DFT results

- scheelite-type hafnium silicate, -2.4% biaxial strain parallel to (110): r2SCAN meta-GGA atomic volume 9.4 Å³/atom [lab value: unstrained HfSiO4 (I41/amd): volume = 10.73 Å³/atom (diffraction)]
- B20 cobalt monosilicide in P2_13: MACE-MPA-0 (machine-learned potential) atomic volume 10.7 Å³/atom
- RhIr2Al3 in P4/mmm: DFT-LDA density of states within about 0.2 eV of the Fermi energy 0.227 states/eV per atom
- FeNi5 in Cmmm: vdW-DF-C09 total magnetic moment per atom 0.98 Bohr magnetons per atom
- Cs2Sr2SbAs in P4mm: sX-LDA computed band-gap energy 1.26 eV
- NaSbSe2 in R-3m, -1.5% biaxial strain parallel to (11-20): r2SCAN meta-GGA (remark: without LO-TO splitting) highest-frequency Γ mode without LO–TO splitting 195 cm^-1
- MoSSe in P2_1/m: DFT-LDA density of states within about 0.2 eV of the Fermi energy 0.259 states/eV per atom
- RbIBr2 (rubidium dibromoiodide) in P6_3/mmc: r2SCAN meta-GGA theoretical density 2.826 g/cm³, mean nearest-neighbor separation 2.917 Å, a-axis length 5.586 Å, length of lattice vector c 16.18 Å, Rb-site bond length averaged over the 6 nearest neighbours 3.484 Å [lab value: RbIBr2 (orthorhombic, Pnma): density = 3.84 g/cm³]
- CN in Pnnm, uniaxially strained by +1% along [010]: r2SCAN meta-GGA computed band-gap energy 4.12 eV
- CsRbTe2 in Pmc2_1, +2% biaxial strain in (001), no Poisson relaxation: DD-r2SCANH computed minimum direct energy gap 2.539 eV
- Ba2ZnTe2F2 in P-4m2: GGA-PBEsol average electron effective mass 0.26 mₑ
- B1 cadmium sulfide, +0.5% biaxial strain parallel to (110): HSE06 hybrid DFT computed band-gap energy 1.19 eV [lab value: unstrained CdS (phase not stated): band gap = 2.4 eV (direct, bulk)]